Calculated properties

DFT (PBEsol) gives monoclinic ordered PtGe0.125Si0.875 in Pm (-3% uniaxial strain along [001]) a density of states within about 0.4 eV of the Fermi energy of 0.255 states/eV per atom, a strain energy per atom of 9.002 meV atom⁻¹ and a uniaxial stress (tension positive) of -6.373 GPa.
DFT (PBEsol) gives rhombohedral MgCd3Hg3Te7 in R3m (-1% biaxial strain in the (0001) plane) a strain energy per atom of 1.675 meV atom⁻¹ and an average in-plane stress (tensile positive) of -0.739 GPa.
MS2 predicts that MgCdGa2Al2O8 in Imm2 (+1% uniaxial strain along [100]) has a conduction-band effective mass of 0.28 m_0.
PBE+D3(BJ) predicts that orthorhombic SbSBr in Pnma (+1.5% biaxial strain in the (001) plane) has a distance from Sb to its farthest first-shell neighbor of 2.938 Å and a strain perpendicular to the (001) plane of -1.452 %.
DFT (PBE) predicts that tetragonal ordered Sn0.25Si0.25Ge0.5 in P-4m2 has a volume of 25.7 Å^3/atom.
DFT (r2SCAN) gives monoclinic InGaAlP3 in Cm (at 2 GPa) a volume of 21.6 Å^3/atom.
AM05 gives tetragonal TiGeO4 in P-4m2 a calculated Eg of 1.86 eV.
DFT (PBEsol) predicts that monoclinic Sc5InN6 in P2/m has a volume of 11.4 Å^3/atom.
DFT (PBEsol) predicts that tetragonal Ga2AlP3 in I-4m2 (+1.5% biaxial strain in the (001) plane, other dimensions held) (remark: without LO-TO splitting) has a highest phonon wavenumber at q = 0 (without LO–TO splitting) of 429 cm⁻¹.
HSE06@PBE predicts that a 2D sheet of SiPH6F (remark: doubtful) has an IP of 8.38 eV.
PBE+D3(BJ) predicts that rhombohedral MoSTe in R3m (at 4 GPa) has a volume of 19.0 Å^3/atom.
DFT (PBE) gives a sheet of HfWSe4 an E_f of -0.77 eV atom⁻¹.
rigid-ion Morse (force field) gives Ba2TiSnO6 in P4/mmm (+2.4% uniaxial strain along [001]) a strain energy per atom of 3.930 meV atom⁻¹ and a uniaxial stress (tension positive) of 3.815 GPa.
DFT (PBE) predicts that orthorhombic ordered Si0.5Ge0.5 in Ama2 has a calculated Eg of 0.41 eV. Measurements on Si0.5Ge0.5 (alloy, amorphous) find an optical gap of 1.45 eV (film, hydrogenated a-Si,Ge:H, about 50 at.% Ge, glow discharge, Tauc plot).
PW91 gives tetragonal Ti2HfCN2 in I4/mmm a density of states within about 0.2 eV of the Fermi energy of 0.371 states/eV per atom.
PET-MAD-S 1.6 (machine-learned potential) predicts that ZnSe (remark: without LO-TO splitting) has a highest phonon wavenumber at q = 0 (without LO–TO splitting) of 208 cm⁻¹. When it is measured, the highest zone-centre phonon is 207 cm⁻¹ (zincblende, Raman scattering).